DFT results

fcc Ca (Fm-3m) by BLYP → elastic constant C33 19.9 GPa, elastic constant C44 8.9 GPa, elastic constant C66 8.9 GPa [experiment: C44 14 GPa (single crystal)]
chalcopyrite CuGaS2 (No. 122), with r2SCAN cell and atomic positions by AFQMC (remark: in a supercell of 8 atoms, carried to the infinite crystal by the RPA) → volume 19 Å³/atom [experiment: volume 18.75 Å³/atom (diffraction)]
cubic ZrN by r²SCANh → volume 12 Å³/atom [experiment: volume 11.99 Å³/atom (diffraction)]
vacancy-ordered double perovskite Cs2TeBr6 (No. 225) by rev-vdW-DF2 → theoretical least direct gap 2.13 eV